Compound, Symmetry, Case, experimental value, Functional, Result
hexagonal Ga₁₈Cs₂Se₁₉, P6̄, -, -, r2SCAN+rVV10, wavenumber of the lowest optical phonon at the Γ point 26 cm-1; maximum zone-center phonon frequency with LO-TO splitting 309 cm-1
orthorhombic diboron trioxide, Fdd2, -, "B2O3 (amorphous): density = 1.84 g/cm³ (commercial glass, from specific gravity); B2O3 (hexagonal, P3121): cohesive energy = 6.4718 eV per atom (0 K)", r²SCAN, density 2.15 g/cm3; E_hull (compound itself excluded from the hull) 36 meV/atom; cohesion energy 6.69 eV atom⁻¹
4H-cadmium dibromide, -, -, -, "r2SCAN+rVV10 with independent particles and HSE06's gap, where absorption reaches 1 per μm", optical absorption edge taken at α = 1 μm⁻¹ 4.25 eV
Sn2Ta2O7, I41md, -, -, r²SCAN, net spin moment 0.00 μ_B/atom
Ba2TeO5, P4/mmm, -, -, HSE, theoretical E_gap 3.78 eV
tetragonal CrLiSe₂, I4₁/amd, -, -, r²SCAN, net spin moment 0.75 μ_B/atom
rhombohedral AlBiF₆, R3̄, -, -, r2SCAN+rVV10, highest Γ-point phonon frequency without LO–TO splitting 591 cm-1; dominant Raman peak position (120–400 cm⁻¹ window) 235 cm-1; absolute Raman efficiency of the dominant line in the 120–400 cm⁻¹ window 61.3 10⁻⁹ per cm and steradian; Raman efficiency summed over all non-longitudinal modes between 120 and 400 cm⁻¹ 104.4 10⁻⁹ per cm and steradian; peak area of the strongest Raman mode in the 120–400 cm⁻¹ region normalized to the area of the entire spectrum 58 %
NaTlCO3, C2/m, -, -, r²SCAN, high-frequency dielectric constant 3.72
ThCr2Si2-type Ir₂YSi₂, -, -, -, linear response in r2SCAN, electron-phonon mass enhancement parameter λ 0.34
hexagonal BeRh₆CaSi₃, P6̄m2, -, -, PBEsol with the coupling to phonons, γ 15.57 mJ/(mol K²)
hexagonal AuSiP, P6₃mc, -, -, optB86b-vdW, net spin moment 0.00 μ_B/atom
CsLuZnTe3, Cmcm, start: r²SCAN, -, GW (G0W0 from r2SCAN), theoretical E_gap 2.65 eV
orthorhombic MoMg₃N₄, Pmn2₁, -, -, r2SCAN with independent particles and HSE06's gap, independent-particle electronic dielectric constant 5.20; νd 18.8; polarization anisotropy of the absorption onset 0.02 eV; α at λ = 589 nm 0.00 per μm
monoclinic caesium uranyl chloride, C2/m, -, "volume = 28.58 Å³/atom (100 K, diffraction)", r²SCAN, volume per atom 29.7 Å³/atom
Y3Mg4Ru2, I4/mmm, -, -, GGA-PBEsol, volume per atom 22.2 Å³/atom
hexagonal AgTiLi₂B₄, P6̄m2, -, -, r2SCAN+rVV10, density 4.17 g/cm3; cohesion energy 5.10 eV atom⁻¹; Fermi-level density of states 0.165 per eV per atom
cubic BiBa₂TlO₆, Fm3̄m, -, -, GGA-PBEsol, net spin moment 0.00 μ_B/atom
trigonal Al₂CdTe₄, P3̄m1, -, -, r²SCAN, DOS effective mass of electrons mde 0.31 m0; m*e along the lightest axis 0.21 m0; m*e along the heaviest axis 0.30 m0; splitting between the lowest and next conduction bands at the conduction band minimum 0.51 eV; hole density-of-states effective mass 5.12 m0; hole effective mass in the lightest direction 0.54 m0
Li2MoRuAl4, P4/mmm, -, -, r²SCAN, density 4.73 g/cm3; cohesion energy 3.97 eV atom⁻¹; Fermi-level density of states 0.463 per eV per atom
tetragonal BiPbRh₄Sc₂, P4/mmm, -, -, anisotropic Eliashberg theory in PBEsol, anisotropic Eliashberg Tc 0.0 K
rhombohedral Zr₂MgCaN₄, R3̄m, -, -, GGA-PBEsol, net spin moment 0.00 μ_B/atom
trigonal Ir₃RhB, P3m1, -, -, r²SCAN, volume per atom 12.7 Å³/atom
tetragonal Sc₂Y₂Si₂C, I4/mmm, -, -, r²SCAN, enthalpy of formation -0.88 eV atom⁻¹
Eu3MgSi2O8, C2/c, -, -, "r2SCAN, at 300 K with vibrations", V(300 K) from r2SCAN with phonon contributions 12.92 Å³/atom